Within r2SCAN+rVV10, BaSrSbCl (#62) is found to have a volume of 36 Å³/atom. Within r2SCAN+D4, P2O2F4 (#2) is found to have a volume of 15 Å³/atom. Cu2B2SeS3 (#31) was studied in GGA-PBE, where its volume equals 15 Å³/atom. Within r2SCAN meta-GGA, KSbO3 (#199) is found to have a volume of 15 Å³/atom. As measured, KSbO3 (R-3) has a volume of 15.11 Å³/atom (diffraction). Within GGA-PBE, IrPTe (#198) is found to have a volume of 19 Å³/atom. Within HSE06 hybrid DFT, Cu2GaBS4 (#121) is found to have a volume of 16 Å³/atom. LuVO3 perovskite was studied in r2SCAN+rVV10, where its volume equals 11 Å³/atom. Within r2SCAN+rVV10, Pb4CuO4Br (#12) is found to have a volume of 21 Å³/atom. NH4WCl4 (#5) was studied in r2SCAN+rVV10, where its volume equals 16 Å³/atom. mullite-type Bi2Al4O9 was studied in HSE06 hybrid DFT, where its volume equals 12 Å³/atom. In the lab, it shows a volume of 11.91 Å³/atom (diffraction). Within HSE06 hybrid DFT, MgAl2O4 (#160) is found to have a volume of 9 Å³/atom. Experiment gives MgAl2O4 (Fd-3m) a volume of 9.42 Å³/atom (diffraction). LiPb2F5 (#88) was studied in r2SCAN meta-GGA, where its volume equals 14 Å³/atom. Within GGA-PBE, LuMn2Si2 (#139) is found to have a volume of 15 Å³/atom. Within r2SCAN meta-GGA, PrYFe4 (F-43m) is found to have a volume of 17 Å³/atom. YOCl (R-3m) was studied in r2SCAN meta-GGA, where its volume equals 20 Å³/atom. As measured, YOCl (P4/nmm) has a volume of 16.75 Å³/atom (diffraction). Within r2SCAN meta-GGA, TiCuSi (P-62m) is found to have a volume of 14 Å³/atom. CaAlC3 (P6/mmm) was studied in r2SCAN+rVV10, where its volume equals 14 Å³/atom. Lu2WO6 (#70) was studied in r2SCAN meta-GGA, where its volume equals 14 Å³/atom. When Lu2WO6 (P2/c) is measured, the volume is 11.96 Å³/atom (300 K, diffraction). Within GGA-PBE, NaTa2H7 (#63) is found to have a volume of 8 Å³/atom. Within r2SCAN+rVV10, OsCl5 (#12) is found to have a volume of 24 Å³/atom. Within r2SCAN meta-GGA, TiAl2 (#123) is found to have a volume of 16 Å³/atom. Measurements on TiAl2 (Cmmm) find a volume of 16.09 Å³/atom (diffraction). Within r2SCAN+rVV10, PdAl2S4 (#132) is found to have a volume of 21 Å³/atom. Within GGA-PBE, UCoGa5 (#123) is found to have a volume of 17 Å³/atom. In experiments on it, the volume is 17.21 Å³/atom (diffraction). Within r2SCAN meta-GGA, KLiSe (#129) is found to have a volume of 24 Å³/atom. Experimentally, it has a volume of 24.62 Å³/atom (diffraction).